Computed values

O$_6$Pd$_2$RaSr in P3m1, no. 156 / r2SCAN+D3(BJ) (remark: doubtful) / hole conductivity effective mass (directional harmonic mean): 2.933 mₑ
rhombohedral Al4C3 in R-3m, -2% biaxial strain in the (10-10) plane / HSE06 / computed bandgap energy: 1.95 eV [observed: unstrained Al4C3 (R-3m): band gap 2.3 eV (single crystal, optical absorption)]
Ca$_4$Se$_5$Sr$_2$Te in C2, no. 5 / GW (G₀W₀@r2SCAN) / computed E$_g$^dir: 4.205 eV
Nb3VO10 in Pm / rVV10 / hole conductivity effective mass (directional harmonic mean): 2.181 mₑ / maximum zone-centre vibrational frequency of the computational cell: 941.0 1/cm
K2SiH6 in P-3m1 / PET-OMat-S+D3(BJ) (machine-learned potential) (remark: without LO-TO splitting) / ω$_{max}$(Γ): 1793 1/cm [observed: K2SiH6 (Fm-3m): highest zone-centre phonon 1739 cm⁻¹ (powder, Raman)]
InTe in C2/m, no. 12, with the lattice vectors of InSe / r2SCAN+D3(BJ) / softest optical mode frequency at q = 0 (negative if unstable): 20.48 1/cm
Al$_3$CuSi$_2$Zr$_3$ in P$\bar{6}$2m, no. 189 / HSE06 (remark: doubtful: the average over energy may be far from the value at the Fermi level itself, and can even change the other way) / N(E) within ~0.2 eV of E$_F$: 0.240 states/eV per atom
Ca2HgNSb in P4/mmm / r2SCAN / formation energy: -0.72 eV per atom
AgAl$_2$NiRu in I4mm, no. 107, +2.25% (001) biaxial strain, out-of-plane dimension fixed / r2SCAN+rVV10 (remark: doubtful: the average over energy may be far from the value at the Fermi level itself, and can even change the other way) / N(E) within ~0.2 eV of E$_F$: 0.390 states/eV per atom
RbZnGaBr6 in P312 / vdW-DF3-opt2 (remark: without LO-TO splitting) / ω$_{max}$(Γ): 209 1/cm
CsCl-type CoSi in Pm-3m, -2.25% biaxial strain in the (001) plane, other dimensions held / LDA / magnetic moment per atom: 0.08 μB/atom
Cd$_5$Se$_3$Te$_3$Zn in P3m1, no. 156 / PBEsol / bulk modulus B: 47 GPa
BiNaTe$_2$ in R$\bar{3}$m, no. 166 / PBEsol / softest optical mode frequency at q = 0 (negative if unstable): 72.95 1/cm / mean clamped-ion dielectric constant: 13.97 / mean long-wavelength refractive index: 3.738
2H-S$_2$Sn / HSE06+D3(BJ) / computed bandgap energy: 2.34 eV [observed: band gap 2.17 eV]
Ir$_8$PdPt in P4/m, no. 83 / LDA / N(E) within ~0.4 eV of E$_F$: 1.038 states/eV per atom
GdAgTe2 in P-421m / r2SCAN / computed bandgap energy: 1.20 eV